First-principles data

formula & symmetry & case & method & remark & result & experimental value \\
\hline
InP & P-6m2 & - & PBE & - & DOS near E$_F$ (about ±0.2 eV) 0.505 states/eV per atom; average Fermi velocity 8.170 10⁵ m/s; ΔE relative to the WZ phase 401.9 meV per atom & - \\
MoN & P63/mmc & +1% biaxial strain in the (0001) plane & PBEsol & - & DOS near E$_F$ (about ±0.2 eV) 0.378 states/eV per atom; E$_{strained}$ − E$_{unstrained}$ 4.425 meV per atom; mean in-plane normal stress in the tension-positive convention 6.998 GPa & - \\
Cr$_2$FeRuN (chromium iron ruthenium nitride) & P4/mmm & under 1.5 GPa & PBEsol & - & DOS near E$_F$ (about ±0.2 eV) 1.183 states/eV per atom & - \\
La$_2$TaNbN$_4$ (lanthanum tantalum niobium nitride) & P$\bar{6}$m2 & - & TPSS & - & DOS near E$_F$ (about ±0.2 eV) 0.152 states/eV per atom & - \\
WTiS$_3$Se & P3m1 & - & r2SCAN & doubtful & DOS near E$_F$ (about ±0.2 eV) 0.116 states/eV per atom & - \\
L12 Fe$_3$Ga & - & uniaxial strain ∥ [001]: +3% & LDA & - & DOS near E$_F$ (about ±0.2 eV) 0.642 states/eV per atom; average Fermi velocity 2.562 10⁵ m/s; spin polarization near the Fermi level -4.01 %; largest local spin magnetic moment μ$_{spin}$ 2.226 μB & unstrained Fe3Ga (Fm-3m): ordered moment 2.5 μB (for Fe) \\
SnSeTe & P6$_3$mc & under 0.5 GPa & LAK & - & DOS near E$_F$ (about ±0.2 eV) 0.497 states/eV per atom & - \\
PbSiP2 & P3m1 & on the lattice of PbSiAs2 & PBEsol & - & DOS near E$_F$ (about ±0.2 eV) 0.564 states/eV per atom; average Fermi velocity 4.523 10⁵ m/s & - \\
TiWN$_2$ (titanium tungsten nitride) & P$\bar{6}$m2 & under 4 GPa & r2SCAN & doubtful: the average over energy may be far from the value at the Fermi level itself, and can even change the other way & DOS near E$_F$ (about ±0.2 eV) 0.403 states/eV per atom & - \\
intermetallic AgCuAl$_2$ & Cm & uniaxial strain ∥ [001]: -0.8% & PBEsol & - & DOS near E$_F$ (about ±0.2 eV) 0.324 states/eV per atom; average Fermi velocity 9.901 10⁵ m/s & - \\
intermetallic Mn$_2$PdZn & P4/mmm & - & revTPSS & not the ground state & DOS near E$_F$ (about ±0.2 eV) 0.549 states/eV per atom; average Fermi velocity 5.256 10⁵ m/s; spin polarization near the Fermi level -36.36 %; largest local spin magnetic moment μ$_{spin}$ 3.722 μB & - \\
NbZrN2 & P3m1 & +0.75% shear strain between [0001] and [1-100] & r²SCAN+rVV10 & - & DOS near E$_F$ (about ±0.2 eV) 0.655 states/eV per atom; average Fermi velocity 3.045 10⁵ m/s & - \\
ZnGePAs & P3m1 & - & PBEsol & - & DOS near E$_F$ (about ±0.2 eV) 0.111 states/eV per atom & - \\
Mn2NiGaAl4 & Pmmm & - & PBEsol & - & DOS near E$_F$ (about ±0.2 eV) 0.482 states/eV per atom; spin polarization near the Fermi level -18.28 %; largest local spin magnetic moment μ$_{spin}$ 2.504 μB & - \\
intermetallic TiMo & Cmmm & - & rVV10 & - & DOS near E$_F$ (about ±0.2 eV) 1.265 states/eV per atom; average Fermi velocity 4.267 10⁵ m/s & - \\
FeNiN (iron nickel nitride) & P4/mmm & (001) plane strained biaxially by +1% & PBEsol & - & DOS near E$_F$ (about ±0.2 eV) 0.734 states/eV per atom; average Fermi velocity 2.718 10⁵ m/s; spin polarization near the Fermi level -10.69 %; largest local spin magnetic moment μ$_{spin}$ 2.154 μB; E$_{strained}$ − E$_{unstrained}$ 2.832 meV per atom; mean in-plane normal stress in the tension-positive convention 4.768 GPa & - \\
TaNbAsP & Imm2 & - & TPSS & - & DOS near E$_F$ (about ±0.2 eV) 0.147 states/eV per atom & - \\
SrTaP$_2$Br & Ima2 & keeping the SrTaP$_2$Cl lattice & LAK & - & DOS near E$_F$ (about ±0.2 eV) 0.177 states/eV per atom & - \\
α-Ti & P63/mmc & +2.4% biaxial strain in the (0001) plane & revTPSS & - & DOS near E$_F$ (about ±0.2 eV) 1.027 states/eV per atom; E$_{strained}$ − E$_{unstrained}$ 10.74 meV per atom; mean in-plane normal stress in the tension-positive convention 4.883 GPa & - \\
PdMoTe4 & P2/m & - & LDA & - & DOS near E$_F$ (about ±0.2 eV) 0.747 states/eV per atom & - \\
intermetallic FeIrMn$_2$ & Fm$\bar{3}$m & - & MS2 & - & DOS near E$_F$ (about ±0.2 eV) 0.597 states/eV per atom; average Fermi velocity 3.889 10⁵ m/s; spin polarization near the Fermi level 83.66 %; largest local spin magnetic moment μ$_{spin}$ 3.243 μB & - \\
WReSnSe$_6$ (tungsten rhenium tin selenide) & Cm & (001) plane strained biaxially by +1% & LDA & doubtful & DOS near E$_F$ (about ±0.2 eV) 0.347 states/eV per atom & - \\
GeSi$_3$C$_6$ & Cm & (001) plane strained biaxially by +1% & GFN1-xTB (tight binding) & doubtful: it relaxed to a cell whose proportions differ from the given one's by over 8% & DOS near E$_F$ (about ±0.2 eV) 0.349 states/eV per atom; E$_{strained}$ − E$_{unstrained}$ 1.372 meV per atom; mean in-plane normal stress in the tension-positive convention 2.165 GPa & - \\
intermetallic HfCu$_2$Al & P4mm & keeping the TiCu$_2$Al lattice & r2SCAN & - & DOS near E$_F$ (about ±0.2 eV) 0.502 states/eV per atom; average Fermi velocity 4.955 10⁵ m/s & - \\
Ni6GaSi & P4/mmm & +2% uniaxial strain along [110] & r2SCAN & - & DOS near E$_F$ (about ±0.2 eV) 0.891 states/eV per atom & - \\
In2GaAlSe6 & R3 & +2.25% uniaxial strain along [0001] & PBEsol & doubtful & DOS near E$_F$ (about ±0.2 eV) 0.015 states/eV per atom & - \\
Ge2SiC & P-4m2 & +2% biaxial strain in the (001) plane, other dimensions held & PBE & - & DOS near E$_F$ (about ±0.2 eV) 0.067 states/eV per atom; E$_{strained}$ − E$_{unstrained}$ 9.338 meV per atom; mean in-plane normal stress in the tension-positive convention 4.273 GPa & - \\
SnC & P63/mmc & - & PBE & doubtful & DOS near E$_F$ (about ±0.2 eV) 0.074 states/eV per atom & - \\
Fe2PtNi & Cmmm & -1% biaxial strain in the (010) plane & PBEsol & - & DOS near E$_F$ (about ±0.2 eV) 0.630 states/eV per atom; spin polarization near the Fermi level -35.96 %; largest local spin magnetic moment μ$_{spin}$ 2.649 μB; E$_{strained}$ − E$_{unstrained}$ 3.037 meV per atom; mean in-plane normal stress in the tension-positive convention -3.785 GPa & - \\
SnCd$_3$Se$_2$Te$_2$ & P4mm & (001) plane strained biaxially by +3% & LDA & - & DOS near E$_F$ (about ±0.2 eV) 0.256 states/eV per atom; E$_{strained}$ − E$_{unstrained}$ 16.62 meV per atom; mean in-plane normal stress in the tension-positive convention 3.410 GPa & - \\
TiNbRh4 & F-43m & - & revPBE & - & DOS near E$_F$ (about ±0.2 eV) 1.551 states/eV per atom & - \\
SrInP & P-6m2 & - & PBEsol & - & DOS near E$_F$ (about ±0.2 eV) 0.415 states/eV per atom; average Fermi velocity 5.459 10⁵ m/s & - \\